First-principles data

Formula; Space group; System; Theory; Result; expt.
alpha-Ga4GeO8; -; +1.5% [010] uniaxial strain; DFT (PBEsol); atomic volume 11.0 Å³/atom; unstrained Ga4GeO8 (C2/m): volume 10.84 Å³/atom (diffraction)
Ba3PtPd8; R-3m; on the lattice of Ca3PtPd8; PET-OMAD-S (machine-learned potential); incompressibility 164 GPa; -
AgPdTa; I4mm; -; DFT (r2SCAN); atomic volume 16.4 Å³/atom; -
C7H8Cl2O4; C2; under an applied pressure of 8 GPa; r²SCAN0; computed smallest valence-to-conduction band gap at the same k-point 6.203 eV; -